DFT results

cadmoselite (cadmium(II) selenide), using the r2SCAN-rVV10 relaxed structure / G0W0@r²SCAN / calculated E_g (direct): 1.82 eV; vs experimental value: band gap 1.7 eV (300 K)
cotunnite-type SnCl2 [Pnma] / optB86b-vdW / calculated E_g (direct): 3.31 eV; vs experimental value: band gap 3.9 eV
OsTe2 [Pa-3] / r²SCAN0 / calculated E_g (direct): 1.47 eV
BaCrO4 (barium chromate(VI)) [Pnma], r2SCAN-optimized structure / PBE0 / calculated E_g (direct): 5.18 eV; vs experimental value: band gap 2.63 eV (powder, UV-visible diffuse reflectance)
cubic lutetium sesquioxide / hybrid DFT (HSE06) / calculated E_g (direct): 5.32 eV; vs experimental value: band gap 5.5 eV (optical edge)
ZnSnSb2 [I-42d] / PBE0 / calculated E_g (direct): 1.04 eV; vs experimental value: band gap 0.4 eV
RbH3Se2O6 [P212121] / DFT (LDA) / calculated E_g (direct): 4.20 eV; vs experimental value: optical gap 4.84 eV (single crystal, 293 K, optical absorption edge)
SbSBr (antimony sulfide bromide) [Pnma] / PBE+D3 / calculated E_g (direct): 1.82 eV; vs experimental value: optical gap 2.2 eV (approximate, light absorption)